trigonal Al2GeTe [P-3m1]
functional: r2SCAN+rVV10
net spin moment: 0.00 μB/atom

LaAlSi2 [P-3m1]
functional: DFT (r2SCAN)
enthalpy of formation: -0.56 eV/atom

triclinic F48NiRu8Sr7 [P1]
functional: DFT (r2SCAN)
ρ: 4.64 g/cm3
formation energy ΔEcp relative to the most competing phases: 18 meV atom⁻¹
atomisation energy per atom: 4.47 eV/atom

Zr2NbAlB8 [P6/mmm], (0001) surface
functional: DFT (r2SCAN)
work function Φ: 4.73 eV

triclinic Co3SiSn2 [P1], (001) surface
functional: RPBE
adsorption energy of atomic hydrogen at the GGA-RPBE level: -0.23 eV
adsorption energy of atomic oxygen at the GGA-RPBE level: -0.08 eV
DFT-RPBE ΔΔE_ads(H − O): -0.15 eV

rhombohedral Bi2MnTe4 [R-3m]
functional: optB88-vdW
net spin moment: 0.00 μB/atom

MgIn2GeN4 [I-42m]
functional: DFT (r2SCAN)
crystal elongation from the Wulff construction: 1
Wulff shape flatness: 1
Wulff area ratio A_{hkl}/A_total for the dominant form: 64 %
Wulff-shape surface energy Σγ_hkl A_hkl/ΣA_hkl: 1.73 J/m^2
E_f of a 5 nm nanoparticle: -0.182 eV/atom
Wulff crystal sphericity: 0.91

V2Cu [P21/m]
functional: DFT (r2SCAN)
B0: 161 GPa

orthorhombic Bi2Nb2O9Pb [Cmc2_1]
functional: hybrid DFT (HSE06)
atomic volume: 14.2 Å³/atom
lab value: volume = 13.79 Å³/atom (diffraction)

LiMgPdSb [F-43m], (110) surface
functional: r2SCAN+rVV10
work function Φ: 2.69 eV

monoclinic MgAl(HPO4)(PO4)·2H2O [P2_1]
functional: a learned potential, harmonic, on a structure that the potential relaxed and DFT didn't
lowest zone-center optical phonon frequency (MLIP, imaginary shown as negative): 87 1/cm
ML-potential frequency of the top Gamma-point phonon excluding the LO shift: 3796 1/cm
lowest cell-doubling zone-boundary phonon frequency (MLIP, imaginary modes shown as negative): 50 1/cm
imaginary soft-mode frequency from an ML potential (most negative value, 0 if none): 0 1/cm
MLIP maximum phonon frequency: 3802 1/cm
average phonon frequency from a machine-learning interatomic potential: 830 1/cm

FePd2Pt5 [I4/mmm]
functional: DFT (r2SCAN)
highest magnetic moment on any atom: 3.57 μB
magnetic polarization J: 0.58 T
abs((N_↑ − N_↓)/(N_↑ + N_↓)) at EF: 8 %
energy of the lowest non-ferromagnetic order relative to the ferromagnetic state: 13 meV per magnetic atom